Computed values

compound & space group & case & method & remark & result & expt. \\
\hline
LaWO$_{4}$ & Cmmm & - & PET-OMAD-S (machine-learned potential) & doubtful: it relaxed to a cell whose proportions differ from the given one's by over 8% & volume 14.5 Å³/atom & - \\
InGaS3 & P61 & +2% biaxial strain in the (0001) plane, other dimensions held & mBJ & - & calculated smallest direct gap 3.342 eV & unstrained InGaS3 (P61): band gap = 2.73 eV (imaging spectroscopic ellipsometry) \\
Ti2ZrMoSe8 & P2/m & - & r2SCAN+rVV10 & doubtful & shear modulus (Hill average) 24.07 GPa; Young's modulus (Hill average) 58.99 GPa; Poisson's ratio (Hill average) 0.226 & - \\
Ni$_{7}$Co & R$\bar{3}$m & - & BEEF-vdW & - & density of states within about 0.2 eV of the Fermi level 1.424 states/eV per atom; spin polarisation near the Fermi level -74.07 %; largest spin moment on one atom 1.913 μB & - \\
NaAgZnSnS$_{4}$ & I$\bar{4}$ & (100) in-plane biaxial strain of +2% & DD-r2SCANH & - & calculated smallest direct gap 2.362 eV & - \\
MnFeCo$_{2}$Ni$_{4}$ & Pmm2 & - & r2SCAN & - & formation energy -0.13 eV/atom & - \\
FeGaAl & I4mm & at 4 GPa & WC & - & volume 12.4 Å³/atom & - \\
NbMnRhAl & F$\bar{4}$3m & - & MACE-MPA-0 (machine-learned potential) & - & lowest optical phonon at the zone centre (negative if imaginary) 176.2 cm⁻¹ & - \\
fcc Fe & Fm$\bar{3}$m & - & HSE06 & - & density of states within about 0.2 eV of the Fermi level 0.514 states/eV per atom; spin polarisation near the Fermi level -59.48 %; largest spin moment on one atom 3.056 μB & ordered moment = 0.7 μB (fcc, for Fe, metastable fcc phase) \\
C54 TiGe$_{2}$ & Fddd & +3% axial strain in the [100] direction & HISS+SOC & - & density of states within about 0.2 eV of the Fermi level 0.254 states/eV per atom; energy relative to the unstrained cell 9.144 meV/atom; uniaxial stress, positive in tension 6.297 GPa & - \\
LiTiRhGe & F$\bar{4}$3m & - & PBEsol+DMFT & - & largest lasting moment of a d shell in the paramagnet 0.018 μB; largest instantaneous moment of a d shell 1.608 μB & - \\
Ga$_{2}$Sc$_{4}$N$_{3}$P$_{3}$ & P3m1 & - & r2SCAN & - & mean electron effective mass 0.34 m_e & - \\